Calculated properties

Task: estimate the DFT-r2SCAN result for Sr<sub>3</sub>SnCl<sub>8</sub> (I4/mmm, tetragonal).
Answer: bulk modulus B<sub>0</sub> 39 GPa

Task: estimate the DFT-r2SCAN result for Pt<sub>3</sub>Cd<sub>2</sub>Ga (R-3m, rhombohedral).
Answer: bulk modulus B<sub>0</sub> 161 GPa

Q: What does DFT (LDA) give for Bi<sub>3</sub>TeS<sub>6</sub> (P2<sub>1</sub>/m, monoclinic)?
A: The bulk modulus B<sub>0</sub> is 39 GPa.

Q: What does DFT-r2SCAN give for Zr<sub>3</sub>S (P4<sub>2</sub>/n, tetragonal)?
A: The bulk modulus B<sub>0</sub> is 126 GPa.

Task: estimate the DFT-r2SCAN result for Cr<sub>5</sub>Te<sub>4</sub>Se<sub>4</sub> (C2/m, monoclinic).
Answer: bulk modulus B<sub>0</sub> 50 GPa

Task: estimate the DFT-PBEsol result for LaPd<sub>2</sub>Ga (Pnma, orthorhombic).
Answer: bulk modulus B<sub>0</sub> 107 GPa

Q: What does DFT-r2SCAN give for TiP-type HfAs (P63/mmc)?
A: The bulk modulus B<sub>0</sub> is 135 GPa.

Task: estimate the DFT-PBEsol result for Hf<sub>5</sub>Si<sub>3</sub> (P6<sub>3</sub>/mcm, hexagonal).
Answer: bulk modulus B<sub>0</sub> 149 GPa

Task: estimate the r2SCAN+rVV10 result for BaLa2O4 (Pnma).
Answer: bulk modulus B<sub>0</sub> 84 GPa

Task: estimate the DFT-r2SCAN result for Sr3Al2O6 (R-3c).
Answer: bulk modulus B<sub>0</sub> 103 GPa

Q: What does r2SCAN+U give for MgTiMo(PO<sub>4</sub>)<sub>3</sub> (R3c, rhombohedral)?
A: The bulk modulus B<sub>0</sub> is 129 GPa.

Task: estimate the DFT-r2SCAN result for Pd5Bi2 (C2/m).
Answer: bulk modulus B<sub>0</sub> 125 GPa

Q: What does r2SCAN+U give for VMoO<sub>2</sub> (Pc, monoclinic)?
A: The bulk modulus B<sub>0</sub> is 153 GPa.

Task: estimate the DFT-r2SCAN result for LaSb<sub>3</sub>O<sub>9</sub> (Cmcm, orthorhombic).
Answer: bulk modulus B<sub>0</sub> 150 GPa

Task: estimate the DFT-r2SCAN result for Hf3Mo2N3 (I4/mmm).
Answer: bulk modulus B<sub>0</sub> 274 GPa

Q: What does r2SCAN+rVV10 give for CrB-type tantalum monoboride?
A: The bulk modulus B<sub>0</sub> is 305 GPa.
In the lab, it shows a bulk modulus of 302 GPa (compression measurement).

Q: What does r2SCAN+rVV10 give for indium antimonide (InSb) (P4/nmm, tetragonal)?
A: The bulk modulus B<sub>0</sub> is 35 GPa.
Experimentally, InSb (zincblende, F-43m) has a bulk modulus of 47 GPa.

Task: estimate the r2SCAN+rVV10 result for CuAlSnS4 (Imma).
Answer: bulk modulus B<sub>0</sub> 91 GPa

Q: What does r2SCAN+rVV10 give for Na<sub>3</sub>Y(CO<sub>3</sub>)<sub>3</sub> (Ama2, orthorhombic)?
A: The bulk modulus B<sub>0</sub> is 74 GPa.

Q: What does DFT-r2SCAN give for HfSi<sub>2</sub>O<sub>6</sub> (C2/c, monoclinic)?
A: The bulk modulus B<sub>0</sub> is 106 GPa.

Q: What does DFT-r2SCAN give for orthorhombic ScRuSi?
A: The bulk modulus B<sub>0</sub> is 162 GPa.

Q: What does DFT-r2SCAN give for FeGa<sub>35</sub>N<sub>36</sub> (P3m1, trigonal)?
A: The bulk modulus B<sub>0</sub> is 196 GPa.

Task: estimate the r2SCAN+rVV10 result for Ra2BiFeS5 (Pnma).
Answer: bulk modulus B<sub>0</sub> 33 GPa

Task: estimate the DFT-r2SCAN result for Fe<sub>4</sub>CoSi (P4/mmm, tetragonal).
Answer: bulk modulus B<sub>0</sub> 197 GPa